Computed values

formula  space group  system  theory  remark  V/N [Å³ per atom]  expt.
Zn<sub>2</sub>KCsP<sub>2</sub>  P-3m1, #164  -  vdW-DF  -  28.0  -
PtW<sub>5</sub>  Cmmm, #65  -  HSE  -  15.7  -
AlIrNb<sub>6</sub>  Pm-3, #200  -  r²SCAN  -  17.2  -
gamma-TaNO  -  -4.5% uniaxial deformation along [001]  r²SCAN  -  13.2  unstrained TaNO (C2/m): volume 13.51 Å³/atom (diffraction)
Sn<sub>4</sub>GaZnCo<sub>6</sub>  P6/mmm, #191  -  GAM  doubtful  17.0  -
zinc-blende indium(III) antimonide  -  +3% isotropic strain within the (111) plane  vdW-DF3-opt1  -  36.3  unstrained InSb (F-43m): volume 33.85 Å³/atom (diffraction)
B2PAs  I-42d  -  SCAN  -  12.6  -
MgLaScCd  F-43m  +1% uniaxial strain along [100]  r²SCAN  -  26.8  -
Ca2MgTe3  Cc  -  r²SCAN  -  40.5  -
Ca2Au3Si  R-3m  -  SG4  -  19.6  -
Hg4ZnS3Se2  R3m  -  TM  -  25.8  -
ScLa<sub>3</sub>S<sub>6</sub>  P3m1, #156  -  HSE  -  24.9  -
SnAgAu  Imm2, #44  -  r²SCAN+SOC  -  21.6  -
AlCdSbSe  R3m, #160  -  r²SCAN  -  29.1  -
FeMnZrP<sub>2</sub>  F222, #22  -  GGA-PBEsol  -  12.7  -
AgLaSrSe<sub>3</sub>  C2/m, #12  -  r²SCAN  -  28.2  -